Calculated properties

Bi2GeO5 (space group Pnma) / DFT-r2SCAN / static k value: 39.0
Cu2CoO3 (space group Pmmn) / r²SCAN+U and HSE06 / static k value: 10.7
KNaPrTaO5 (space group P4/nmm) / DFT-r2SCAN / static k value: 12.2
tricalcium tellurate (space group P21/c) / DFT-r2SCAN / static k value: 13.7
Y2Ag2Se3S (space group Cm) / DFT-r2SCAN / static k value: 17.2
CoPdF6 (space group R-3) / r²SCAN+U and HSE06 / static k value: 5.6
SrCuScS3 (space group Cmcm) / DFT-r2SCAN / static k value: 17.5
BaAg2SnTeSe3 (space group P1) / r²SCAN and r²SCAN+rVV10 / static k value: 14.7
GaSiO3 (space group P-31m) / DFT-r2SCAN / static k value: 7.8
C12H6MnN2O4 (space group C2/c) / r²SCAN+rVV10 and HSE06 / static k value: 3.8
CuMgF6 (space group R-3) / r²SCAN and HSE06 / static k value: 6.0
AgCuAl2Te4 (space group I-4) / r²SCAN and r²SCAN+rVV10 / static k value: 9.8
Cs2HAsO4·2H2O (space group P21/c) / DFT-r2SCAN / static k value: 7.1
SrCoRuO6 (space group P312) / r²SCAN+U and HSE06 / static k value: 14.0
strontium lithium aluminum nitride (space group P-1) / DFT-r2SCAN / static k value: 13.5
epidote (Ca2FeAl2Si3O12(OH)) / r²SCAN+U and HSE06 / static k value: 14.8
lanthanum lutetium oxide (space group Pnma) / DFT-r2SCAN / static k value: 32.3; vs lab value: static permittivity = 22 (perovskite, single crystal)
åkermanite-type Sr2CoSi2O7 / r²SCAN+U and HSE06 / static k value: 8.3; vs lab value: static permittivity = 8.9 (polycrystal, microwave measurement)
olivine-type CaYGaO4 / DFT-r2SCAN / static k value: 10.6
Ag2Cr2GeS6 (space group C2/m) / r²SCAN and HSE06 / static k value: 9.5
AgCuF6 (space group P312) / r²SCAN and HSE06 / static k value: 7.9
CaLa2Te4 (space group I-42d) / r²SCAN and r²SCAN+rVV10 / static k value: 21.4
La2CuS4 (space group P21/c) / DFT-r2SCAN / static k value: 22.6
Na3OCl (space group Pm-3m) / DFT-r2SCAN / static k value: 14.5
γ-palladous chloride (space group P21/c) / r²SCAN and r²SCAN+rVV10 / static k value: 6.3
Li4NpO5 (space group I4/m) / r²SCAN and HSE06 / static k value: 14.7
Y6ZnSi2S14 (space group P3) / DFT-r2SCAN / static k value: 17.6
orthorhombic magnesium silicon nitride / DFT-r2SCAN / static k value: 8.3; vs lab value: static permittivity = 9.5 (powder)
cubic perovskite potassium magnesium hydride / DFT-r2SCAN / static k value: 8.5
AgTaWO6 (space group R3) / DFT-r2SCAN / static k value: 59.2
orthorhombic yttrium(III) fluoride (space group Pnma) / DFT-r2SCAN / static k value: 10.9; vs lab value: static permittivity = 8.573 (along a, 295 K, polarized infrared reflectance)
Ag2Zn3F8 (space group C2/m) / DFT-r2SCAN / static k value: 7.5